Pt4Pd [R-3m]; DFT-PBEsol; bulk modulus: 272 GPa
SrAl2SnSi [I4mm]; SCAN+rVV10; calculated band gap: 0.0 eV
TiMoNbIr [F-43m]; DFT (r2SCAN); density of states within about 0.2 eV of the Fermi level: 0.583 states/eV per atom; mean Fermi velocity: 2.967 10⁵ m/s; Drude plasma energy (mean over directions): 3.410 eV; resistivity times mean free path, ρλ (mean over directions): 18.23 10⁻¹⁶ Ω m²
Zr2AlC [R-3m]; hybrid DFT (HSE06) (remark: doubtful: it includes the strain energy of another functional's geometry); energy of formation: -0.8 eV per atom
CsRb3K2As2 [P3m1]; HISS; calculated smallest direct gap: 0.852 eV
YCo2Ge2 [I4/mmm], -3% biaxial strain in the (001) plane; DFT-PBEsol; lowest optical phonon at the zone centre (negative if imaginary): 152.1 cm⁻¹
Ti4NiPd [P4/mmm]; hybrid DFT (HSE06); calculated band gap: 0.0 eV
CaB2SiO6 [R-3], +2% biaxial strain in the (11-20) plane; HSE06+BSE; binding energy of the lowest direct exciton: 1.413 eV; energy of the lowest bright exciton: 6.871 eV; refractive index at 589 nm with excitons: 1.781
InGa2P3 [P3m1]; DFT-PBEsol; calculated smallest direct gap: 0.936 eV
GaCl3 [P-1], at 3 GPa; DFT (LDA) (remark: doubtful); volume: 21 Å³ per atom [measured: GaCl3 (C2/m) at ambient pressure: volume = 29.31 Å³/atom (diffraction)]
Ru6Ge2Si [P-6]; DFT (LDA); volume: 14 Å³ per atom
Ge5C [P21], +1.5% uniaxial strain along [010]; PET-MAD-S 1.6 (machine-learned potential) (remark: without LO-TO splitting); top optical phonon: 540 cm⁻¹
SrLuO4 [Cm]; MACE-MPA-0 (machine-learned potential); energy of formation: -2.5 eV per atom
Ta2NbAsP2 [Amm2]; LAK (remark: doubtful: it includes the strain energy of another functional's geometry); energy of formation: -0.8 eV per atom
CsCl-type MnRh, +2.4% biaxial strain in the (110) plane; SCAN+rVV10; calculated band gap: 0.0 eV
Bi3ScSe3Te3 [R3m]; r²SCAN+D3(BJ); calculated band gap: 1.0 eV
NbPt2 [Immm], +1% uniaxial strain along [010]; r²SCAN+SOC; density of states within about 0.2 eV of the Fermi level: 0.527 states/eV per atom; mean Fermi velocity: 6.196 10⁵ m/s; energy relative to the unstrained cell: 1.122 meV/atom; uniaxial stress, positive in tension: 2.168 GPa
TiIr3 [Pm-3m], on the lattice of TiNi3; HSE12s (remark: without LO-TO splitting); top optical phonon: 366 cm⁻¹
Na2CdZn3AlGaS8 [P1]; hybrid DFT (HSE06); energy of formation: -1.1 eV per atom
Ca3At4I2 [P-1]; HSE06+D3; volume: 44 Å³ per atom
Ba2SrAs2 [P-3m1]; hybrid DFT (HSE06); calculated band gap: 1.0 eV
HfCu2Zn [Fm-3m]; DFT (LDA); density of states within about 0.2 eV of the Fermi level: 0.309 states/eV per atom; mean Fermi velocity: 6.217 10⁵ m/s; shear modulus (Hill average): 49.60 GPa; Young's modulus (Hill average): 135.0 GPa; elastic constant C11: 196.7 GPa; elastic constant C12: 145.0 GPa
CaZr2SeO8 [Cmmm]; HISS (remark: without LO-TO splitting); top optical phonon: 856 cm⁻¹
ordered V3W0.5Mo0.5 [P4/mmm]; optB88-vdW; density of states within about 0.2 eV of the Fermi level: 1.435 states/eV per atom
RbLaF4 [P4/mmm]; TM; volume: 18 Å³ per atom [measured: RbLaF4 (Pnma): volume = 16.84 Å³/atom (295 K, diffraction)]
ScPd2Ag [P4/mmm], on the lattice of ScPd2Cu; hybrid DFT (HSE06); calculated band gap: 0.0 eV
In4GeS3 [I4/mmm]; PET-OMat-S (machine-learned potential); shear modulus (Hill average): 28.95 GPa; Young's modulus (Hill average): 75.20 GPa; elastic constant C11: 106.7 GPa; elastic constant C12: 36.82 GPa; elastic constant C13: 41.01 GPa; elastic constant C33: 109.9 GPa
Y2HfNbSi2 [P-4m2]; DFT-PBEsol; energy of formation: -0.7 eV per atom
Ba4BiAsO8 [Cmmm], -0.75% uniaxial strain along [100]; r²SCAN-L; calculated band gap: 1.7 eV
ordered Cd0.6Zn0.4Te [I-4m2]; PET-OMat-S (machine-learned potential) (remark: without LO-TO splitting); top optical phonon: 176 cm⁻¹
SrCdO2 [R-3m]; SevenNet-l3i5 (machine-learned potential); lowest optical phonon at the zone centre (negative if imaginary): 89.71 cm⁻¹
K2PbBiSb [Ima2]; hybrid DFT (HSE06); calculated band gap: 0.4 eV